| compound | symmetry | theory | remark | result | expt. |
|---|---|---|---|---|---|
| Ca-Ag-Cu compound Ca₃Ag₂Cu | Cmmm, #65 | PET-MAD-S 1.6 (machine-learned potential) | - | formation energy from the elements -0.19 eV/atom | - |
| NaTl₂GaF₆ (sodium thallium gallium fluoride) | P-3m1, #164 | HSE06 | - | theoretical smallest direct gap 6.119 eV | - |
| Ta-Ti-Ru compound TaTiRu₁₀ | Imm2, #44 | r2SCAN | - | density of states within about 0.4 eV of the Fermi energy 1.015 states/eV per atom; highest phonon frequency at q = 0 for the cell used in the calculation 250.4 cm⁻¹; enthalpy of mixing ΔH_mix from the P-62m end members TaRu₅ and TiRu₅ 2.522 meV atom⁻¹ | - |
| Sr-Mg-Mn-Pt compound SrMgMnPt₂ | I-4m2, #119 | HSE06 | not the ground state | theoretical bandgap 0.00 eV | - |
| CsNbO₃ (cesium niobium oxide) | R3m, #160 | r2SCAN | - | mean atomic volume 15.4 Å³ per atom | CsNbO3 (P21/c): volume 18.67 Å³/atom (diffraction) |
| ordered Ti₂Mo₀.₅W₀.₅C₂ | Pm, #6 | r2SCAN | - | mean atomic volume 11.6 Å³ per atom | - |
| ordered BaMgSe₀.₅S₁.₅ | Pmm2, #25 | HSE06 | - | theoretical smallest direct gap 3.095 eV | - |
| MgTiGa2 | P4/mmm | PET-OMAD-S (machine-learned potential) | without LO-TO splitting | ω_max(Γ) 312 cm⁻¹ | - |